{"formula": "TiAl3-type Pt3V", "xc": "HSEsol", "lattice constant a [Å]": 3.844, "lattice constant c [Å]": 7.813, "experiment": "a = 3.861, c = 7.824 Å (diffraction)"}
{"formula": "A15 GaV3", "xc": "BLYP", "lattice constant a [Å]": 4.838, "experiment": "a = 4.816 Å (A15)"}
{"formula": "KCN", "sg": "Pmmn", "xc": "r2SCAN", "lattice constant a [Å]": 4.199, "lattice constant b [Å]": 6.085, "lattice constant c [Å]": 5.300, "experiment": "a = 4.2 Å (neutron diffraction, on the paper's own axes)"}
{"formula": "C14 Laves phase NbFe2", "sg": "P63/mmc", "xc": "optB86b-vdW", "lattice constant a [Å]": 4.730, "lattice constant c [Å]": 7.799, "experiment": "a = 4.83, c = 7.89 Å (C14)"}
{"formula": "KBiSe2", "sg": "R-3m", "xc": "BLYP", "lattice constant a [Å]": 4.418, "lattice constant c [Å]": 23.577, "experiment": "a = 4.264, c = 23.029 Å (298 K, synchrotron powder diffraction)"}
{"formula": "h-InTbO3", "xc": "MS2", "lattice constant a [Å]": 6.302, "lattice constant c [Å]": 12.228, "experiment": "a = 6.319, c = 12.295 Å (hexagonal YMnO3 type)"}
{"formula": "alpha-GeSe", "xc": "PBE", "lattice constant a [Å]": 11.178, "lattice constant c [Å]": 4.544, "experiment": "a = 10.828, b = 3.834, c = 4.382 Å (orthorhombic Pnma, 300 K, Pnma setting, powder XRD, on the paper's own axes)"}
{"formula": "ordered chalcopyrite SnZnP2", "xc": "revPBE+D3", "lattice constant a [Å]": 5.598, "lattice constant c [Å]": 11.234, "experiment": "a = 5.65, c = 11.3 Å (chalcopyrite, 298 K)"}
{"formula": "K3CdB5O10", "sg": "P21/c", "xc": "vdW-DF3-opt2", "lattice constant a [Å]": 7.489, "lattice constant b [Å]": 18.786, "lattice constant c [Å]": 8.373, "cell angle β [degrees]": 120.14}
{"formula": "LaTe3", "sg": "Cmcm, #63", "xc": "AM05", "lattice constant a [Å]": 4.365, "lattice constant b [Å]": 27.508, "lattice constant c [Å]": 4.364, "experiment": "a = 4.392, b = 26.245, c = 4.417 Å (powder XRD, on the paper's own axes)"}
{"formula": "cubic Laves phase Mo2Hf", "xc": "MS2", "lattice constant a [Å]": 7.507, "experiment": "a = 7.545 Å (diffraction)"}
{"formula": "β-Ti3Au", "sg": "Pm-3n", "xc": "B3LYP", "lattice constant a [Å]": 5.131, "experiment": "a = 5.097 Å (A15)"}
{"formula": "full-Heusler InHfPd2", "xc": "rVV10", "lattice constant a [Å]": 6.637, "experiment": "a = 6.53 Å (L2_1 Heusler, polycrystal, powder XRD)"}
{"formula": "GdScO3", "sg": "Pnma", "xc": "r2SCAN", "lattice constant a [Å]": 5.769, "lattice constant b [Å]": 7.961, "lattice constant c [Å]": 5.499, "experiment": "a = 5.745, b = 7.929, c = 5.481 Å (diffraction, on the paper's own axes)"}
{"formula": "In2Li2GeS6", "sg": "Cc, #9", "xc": "PBE", "lattice constant a [Å]": 12.400, "lattice constant b [Å]": 7.237, "lattice constant c [Å]": 12.353, "experiment": "a = 12.165, b = 7.084, c = 12.131 Å (single crystal, 296 K, single-crystal diffraction, on the paper's own axes)"}
{"formula": "pyromorphite (Pb5P3O12Cl)", "xc": "r²SCAN+D4", "lattice constant a [Å]": 10.026, "lattice constant c [Å]": 7.317, "experiment": "a = 10.002, c = 7.341 Å (diffraction)"}